First-principles data

Task: estimate the LDA result for a substitutional Mo impurity at the Ni site (Mo(Ni)) in NiSi (Pmmn) (1 in 16).
Answer: density of states within about 0.4 eV of the Fermi energy 0.267 states/eV per atom

Task: estimate the r²SCAN result for ZrMn6AlSn5 (P-6m2).
Answer: formation enthalpy -0.17 eV atom⁻¹

Task: estimate the PBEsol result for Y substituting for La in LaAg2Al3 (P6/mmm) (1 in 9).
Answer: ΔE_sub 0.29 eV

Task: estimate the PET-OMat-S (machine-learned potential) result for Co8LiZn3Ge4 (I4/mmm).
Answer: formation enthalpy -0.11 eV atom⁻¹

Task: estimate the PBEsol result for a substitutional W impurity at the Sb site (W(Sb)) in SnSb2Te4 (R-3m) (1 in 8).
Answer: total spin magnetic moment of the cell 3 μB and largest atomic spin magnetic moment 2.359 μB

Task: estimate the SevenNet-l3i5 (machine-learned potential) result for a neutral Pd vacancy (V(Pd)) (12-fold site) in SrPd3P (C2/m) (30-atom cell, from the pure elements).
Answer: ΔEf 1.19 eV

Task: estimate the PET-MAD-S 1.6 (machine-learned potential) result for SrRhAuGa2 (P4/nmm) (remark: without LO-TO splitting).
Answer: highest phonon wavenumber at q = 0 (without LO–TO splitting) 235 cm⁻¹

Task: estimate the r2SCAN+SOC result for the (10-10) surface of Hf3Cu4Si2 (P-62m) (10.8 Å film) (remark: doubtful: it includes the strain energy of another functional's geometry).
Answer: surface energy σ 2.37 J m-2

Task: estimate the r2SCAN+rVV10 result for NaLiH2S2 (C2).
Answer: calculated width of the largest electronic gap close to EF 3.761 eV and calculated gap between the highest occupied and lowest unoccupied levels 3.761 eV

Q: What does HSE06 give for a (001)-oriented surface of Hf5N4 (I4/m) (9.1 Å film)?
A: The calculated Eg is 0.00 eV.

Task: estimate the PBEsol result for BaSr3La2O6 (C2).
Answer: density of states within about 0.4 eV of the Fermi energy 0.260 states/eV per atom and enthalpy of mixing ΔH_mix from the Immm end members Ba2LaO3 and Sr2LaO3 5.531 meV atom⁻¹

Q: What does r2SCANh give for Ge4Sn4SeSTe6 (I4mm)?
A: The calculated Eg is 0.65 eV.

Q: What does HSE06 give for CuInSn (P4/nmm)?
A: The density of states within about 0.2 eV of the Fermi energy is 0.319 states/eV per atom.

Q: What does r²SCAN give for Sc2TaV5Ru8 (I4/mmm)?
A: The calculated Eg is 0.00 eV.

Q: What does r²SCAN give for the (110) surface of Cs2Ni3Te4 (Fmmm) (11.4 Å film)?
A: The average nearest-neighbour interatomic distance is 2.755 Å, the slab thickness between the outermost nuclei is 9.970 Å and the shortest interatomic distance is 2.315 Å.

Q: What does BLYP give for CrRh (P4/mmm)?
A: The density of states within about 0.2 eV of the Fermi energy is 0.942 states/eV per atom and the average vF is 4.234 10⁵ m/s.

Q: What does r²SCAN give for the (001) surface of AgCu3 (Imma) (7.4 Å film)?
A: The surface energy σ is 1.15 J m-2.

Q: What does PBEsol give for IrNi2AgO6 (R3)?
A: The density of states within about 0.4 eV of the Fermi energy is 0.706 states/eV per atom, the spin polarization ratio near the Fermi energy is -9.82 % and the largest atomic spin magnetic moment is 1.028 μB.

As measured, Fe3S4 (Fd-3m) has a saturation moment per atom of 0.4843 μB (powder, 10 K, magnetometry).
Q: What does sX-LDA give for Fe3S4 (C2/m)?
A: The magnetic moment is 2.00 μ_B/atom.

Task: estimate the PBEsol result for the (101) surface of V4SiSb2 (I4/mcm) (4.2 Å film).
Answer: calculated Eg 0.00 eV

Task: estimate the r²SCAN result for a (100)-oriented surface of VO2 (P-1) (4.6 Å film).
Answer: surface energy σ 1.13 J m-2

Q: What does mTASK give for a substitutional Sn impurity at the As site (Sn(As)) (6-fold site) in Sr2CdAs2 (Cmc21) (1 in 12)?
A: The total spin magnetic moment of the cell is 1 μB and the largest atomic spin magnetic moment is 0.355 μB.

Task: estimate the LDA result for CdHgZn2Te4 (I-4).
Answer: bulk modulus B 52 GPa

Q: What does PBEsol give for Ta5Cr (C2/m)?
A: The density of states within about 0.2 eV of the Fermi energy is 1.207 states/eV per atom.